Simulation summary

When BAlP2 [P3m1] is calculated with DFT (PBEsol), the elastic Debye temperature θD is 687.6 K.
Experimentally, unstrained Nb (bc cubic, Im-3m) has a density of 8.57 g/cm³ (293 K). When bcc Nb (-1.5% equibiaxial strain in (001)) is calculated with DFT (PBEsol), the theoretical density is 8.909 g/cm3, the average nearest-neighbor distance ⟨dNN⟩ is 2.824 angstrom, the shortest bond length from Nb to its first coordination sphere is 2.824 angstrom, the longest Nb–neighbour distance in the first coordination sphere is 2.824 angstrom and the relative change in the (001) interplanar spacing is 1.700 %.
When CdF2 (Fm-3m) at ambient pressure is measured, the volume is 13.03 Å³/atom (diffraction). When fluorite CdF2 (P = 9 GPa) is calculated with DFT (PBEsol), the volume is 12.2 A^3/atom.
We ran PET-OMAD-S (machine-learned potential) on antiperovskite BInSc3 [No. 221] and found that its isotropic aggregate VP is 5.636 km/s, its transverse sound velocity vt of the polycrystalline aggregate is 3.294 km/s and its elastic Debye temperature θD is 401.1 K.
When Ga2Li [No. 225] is calculated with DFT (r2SCAN), the lowest q = 0 optical phonon frequency ν_opt (minus sign if imaginary) is 105.3 cm⁻¹.
When Cu4Br3Cl [P-43m] is calculated with DFT (PBEsol), the theoretical density is 5.238 g/cm3, the average nearest-neighbor distance ⟨dNN⟩ is 2.342 angstrom, the length of lattice vector a is 5.516 angstrom, the average nearest-neighbor distance around Br (CN = 4) is 2.422 angstrom and the average nearest-neighbor distance around Cl (CN = 4) is 2.294 angstrom.
When BMoW [No. 156] (using the WMoC cell parameters) is calculated with PW91, the calculated band-gap energy is 0.00 eV.
We ran PET-OMAD-S (machine-learned potential) on wurtzite CdTe and found that its lowest q = 0 optical phonon frequency ν_opt (minus sign if imaginary) is 27.24 cm⁻¹.
We ran DFT (LDA) on ordered HgTe0.75S0.25 [No. 215] and found that its transverse sound velocity vt of the polycrystalline aggregate is 1.281 km/s and its elastic Debye temperature θD is 137.1 K.
In experiments on AlCu2Ti (Fm-3m), the volume is 13.66 Å³/atom (diffraction). We ran optB88-vdW on AlCu2Ti [No. 225] and found that its volume is 13.6 A^3/atom.
Experimentally, K2S (Fm-3m) has a volume of 33.65 Å³/atom (diffraction). When K2S [No. 225] is calculated with DFT (PBE), the volume is 34.7 A^3/atom.
When γ-CMo is calculated with DFT (r2SCAN), the volume is 10.3 A^3/atom.
We ran DFT (r2SCAN) on Ti2NbCN2 [I4/mmm] and found that its c33 is 655.3 GPa, its c44 is 177.6 GPa, its orientationally averaged unscreened plasma frequency is 6.421 eV, its in-plane Drude plasma frequency is 7.344 eV, its direction-averaged resistivity scaling figure of merit (ρ0λ) is 8.518 10⁻¹⁶ Ω m² and its (ρλ)_ab is 6.599 10⁻¹⁶ Ω m².
When ClLi (Fm-3m) is measured, the band gap is 9.4 eV. When rock-salt ClLi is calculated with DFT (r2SCAN), the calculated Eg (direct) is 7.275 eV.
In the lab, BeTe (zinc blende, F-43m) at ambient pressure shows a smallest direct gap of 4.1 eV (300 K, optical reflection). We ran GW (G0W0@LDA) on zinc-blende BeTe (P = 2 GPa) and found that its calculated Eg (direct) is 4.632 eV.
When IrPd [P4/mmm] is calculated with PET-OMAD-S (machine-learned potential), the bulk modulus is 277 GPa.
We ran DFT (PBEsol) on HfN4NbV2 [No. 187] (remark: doubtful) and found that its electron-phonon resistivity at 300 K is 27.2 μΩ·cm.
When HfSiC2 [R3m] (+1% uniaxial strain along [0001]) is calculated with DFT (r2SCAN), the strain averaged over the two transverse directions is -0.244 %.
When AlN (F-43m) is measured, a = 4.373 Å (zincblende). When AlN (wurtzite, P63mc) is measured, the density is 3.25 g/cm³ (300 K). When zinc-blende AlN is calculated with DFT (PBEsol), the theoretical density is 3.245 g/cm3, the average nearest-neighbor distance ⟨dNN⟩ is 1.896 angstrom, the length of lattice vector a is 4.378 angstrom and the ⟨d⟩ from the Al site to its 4 NNs is 1.896 angstrom.
In the lab, SiO2 (rutile (stishovite), P42/mnm) shows a highest zone-centre phonon of 967 cm⁻¹ (Raman scattering). When β-cristobalite SiO2 [I-42d] is calculated with DFT (PBEsol) (remark: without LO-TO splitting), the top zone-centre optical mode is 1109 cm⁻¹.
We ran HSE06@PBE on sinoite (N2OSi2) and found that its calculated band-gap energy is 6.50 eV.
We ran DFT (LDA) on ordered K1.25Na0.75S [No. 215] and found that its E_form is -1.14 eV per atom.
When tetragonal O3PbTi [No. 99] (+2% (001) biaxial strain, out-of-plane dimension fixed) is calculated with SevenNet-l3i5+D3(BJ) (machine-learned potential), the energy relative to the unstrained structure is 10.06 meV/atom and the half-trace of the in-plane stress tensor (compression negative) is 5.910 GPa.
In the lab, AlCu (C2/m) shows a volume of 14.03 Å³/atom (diffraction). When AlCu [R-3m] is calculated with DFT (PBEsol), the volume is 13.3 A^3/atom.
When ordered IrGe0.5Si0.5 [No. 225] is calculated with DFT (PBEsol) (remark: without LO-TO splitting), the top zone-centre optical mode is 248 cm⁻¹.
When defect chalcopyrite CdAl2Se4 [I-4] is calculated with DFT (PBEsol), the c44 is 30.09 GPa, the νH is 0.268, the isotropic aggregate VP is 3.746 km/s, the transverse sound velocity vt of the polycrystalline aggregate is 2.109 km/s and the elastic Debye temperature θD is 238.0 K.
When GaAlO3 [R3m] (-0.5% biaxial strain in the (0001) plane) is calculated with PBE+D3(BJ) (remark: doubtful), the directional harmonic mean hole mass ⟨1/mh*⟩⁻¹ is 1.296 mₑ.
We ran PET-OMAD-S (machine-learned potential) on TaW3 [Pm-3m] and found that its volume is 16.5 A^3/atom.
When AgZr2 [No. 139] (+0.75% equibiaxial strain in (001)) is calculated with DFT (PBEsol), the relative change in the (001) interplanar spacing is -1.111 %.
As measured, K (Im-3m) at ambient pressure has a plasma energy of 3.84 eV (300 K, extrapolated from infrared, Drude fit from infrared). When body-centered cubic K (P = 2 GPa) is calculated with DFT (PBEsol), the mean density of states in a window of roughly ±0.2 eV centred on EF is 0.680 states/eV per atom, the mean Fermi velocity ⟨vF⟩ is 8.150 10⁵ m/s, the orientationally averaged unscreened plasma frequency is 4.657 eV and the direction-averaged resistivity scaling figure of merit (ρ0λ) is 17.98 10⁻¹⁶ Ω m².
We ran DFT (PBEsol) on CsK3Cl4 [Pm-3m] and found that its bulk modulus is 17 GPa.
When antifluorite Rb2S is calculated with WC (remark: doubtful), the directional harmonic mean hole mass ⟨1/mh*⟩⁻¹ is 2.542 mₑ.